Computed values

Co4PtMn3 in R3m / DFT (LDA) (remark: doubtful) / magnetization M 0.5 μ_B/atom
C2N2S2Se in Pnma, under an applied pressure of 1 GPa / N12 / harmonic mean of the directional hole effective masses 2.222 mₑ
PdRu6Sn4 in P3m1 / GAM / theoretical VBM–CBM gap 0.0 eV
Cu4P3Se4 in P-1 / DFT (LDA) / theoretical VBM–CBM gap 0.8 eV
Nb2VPt in P42/mmc, spins ferromagnetic / optB86b-vdW (remark: doubtful: it includes the strain energy of another functional's geometry) / ΔH_f -0.3 eV per atom
Sb2Se3 in P-3m1 / rev-vdW-DF2 / bulk modulus B_0 34 GPa; vs measured: Sb2Se3 (Pnma): bulk modulus = 30 GPa (powder, pressure-volume equation of state)
CsInVCl6 in P312, spins 90° spiral / DFT (LDA) / magnetization M 0.0 μ_B/atom
NbNO2F6 in C2/m / BEEF-vdW / atomic volume 15 A^3/atom
Sr2FeCrSe6 in Fm-3m, under an applied pressure of 8 GPa / DFT-PBEsol / magnetization M 0.5 μ_B/atom
ordered Ba0.5Ca0.5ZnSn in Imm2, under an applied pressure of 4 GPa / DFT-r2SCAN / d_max from Ba to its first coordination shell 3.460 Å / volumetric change -8.406 %
NiGe2P3 in Cm / AM05 / mean density of states in a window of roughly ±0.4 eV centred on E_F 0.274 states/eV per atom
RbBrI6 in R-3m, in the unit cell of KBrI6 / DFT-HSE06 / theoretical VBM–CBM gap 1.9 eV
1T-Li2NiO2, 120° magnetic spiral / DFT (LDA) / magnetization M 0.0 μ_B/atom
ordered Ca2PBr0.5I0.5 in R-3m / DFT-PBEsol / bulk modulus B_0 37 GPa
Co7Au2 in P-31m / SevenNet-l3i5 (machine-learned potential) / bulk modulus B_0 140 GPa
KSe3 in C2 / DFT-HSE06 / theoretical minimum direct band gap 2.227 eV
NaHCl2 in Pnnm, +4.5% uniaxial deformation along [010], cell otherwise fixed / evGW0@r2SCAN / theoretical VBM–CBM gap 8.8 eV
C6H6N2O2Se in P-1 / HSE06+D3(BJ) / theoretical minimum direct band gap 3.478 eV / harmonic mean of the directional hole effective masses 2.484 mₑ
Ti2Ni2In in P4/mbm / DFT-PBEsol / mean density of states in a window of roughly ±0.2 eV centred on E_F 0.635 states/eV per atom
IrCoZn2 in P4/mmm / DFT-PBEsol (remark: doubtful: it relaxed to a cell whose proportions differ from the given one's by over 8%) / magnetization M 0.2 μ_B/atom
Nb2Co4Pt3 in P-3m1 / BEEF-vdW (remark: doubtful: it includes the strain energy of another functional's geometry) / ΔH_f -0.1 eV per atom
pyrochlore Y2Mo2O7 / DFT-PBEsol / atomic volume 12 A^3/atom; vs measured: volume = 12.17 Å³/atom (diffraction)
ordered In0.8Al0.2P0.4Sb0.6 in C2, +1.8% shear, axes [001] and [010] / DFT-r2SCAN / theoretical VBM–CBM gap 0.7 eV
ordered HgSe0.5Te0.5 in P-4m2 / DFT-PBEsol / energy difference ΔE with respect to the I-42m ordered configuration 3.915 meV atom⁻¹
Sc5Co4Si in P4/mmm / DFT-PBEsol / c33 161.7 GPa / c44 59.99 GPa / maximum site-projected spin moment 0.590 μ_B / Poisson's ratio (Voigt–Reuss–Hill average) 0.308 / longitudinal wave velocity of the polycrystalline aggregate 5.849 km s⁻¹ / shear sound speed (polycrystalline) 3.083 km s⁻¹
CdLi2SiTe4 in I-42m / PET-OMat-S (machine-learned potential) / Hill-averaged shear modulus G_H 12.96 GPa / polycrystalline Young's modulus (Hill) 33.40 GPa / c11 41.39 GPa / c12 24.52 GPa / c13 18.05 GPa / c33 35.52 GPa
SmIr3B in Pm-3m, under biaxial strain of -0.75% in the (001) plane / DFT-PBEsol / crystallographic density D_x 16.60 g/cm3 / average nearest-neighbor distance ⟨d_NN⟩ 2.267 Å / minimum distance from B to its nearest neighbors 2.089 Å / d_max from B to its first coordination shell 2.114 Å / strain perpendicular to the (001) plane 0.477 %
LaYbH2O4 in Pm, -2.4% (100) biaxial strain, out-of-plane dimension fixed / DFT-r2SCAN (remark: 4f levels left out) / theoretical minimum direct band gap 4.533 eV
Fe3InSn2 in P6/mmm / AM05+SOC (remark: not the ground state) / magnetization M 0.9 μ_B/atom
zircon scandium orthovanadate, uniaxial strain ∥ [001]: -3.6% / DFT-r2SCAN / E_onset (α = 10 μm⁻¹) 4.013 eV / reflectance at 589 nm 16.68 % / n(589 nm) 2.380 / k (589 nm) 0.000 / n(193 nm) 2.489 / k (193 nm) 1.503
scandium monotelluride (ScTe) in P6_3/mmc / DFT-PBEsol / atomic volume 24 A^3/atom; vs measured: volume = 24.71 Å³/atom (293 K, diffraction)
NbSiC2 in P3m1 / SevenNet-l3i5 (machine-learned potential) / atomic volume 12 A^3/atom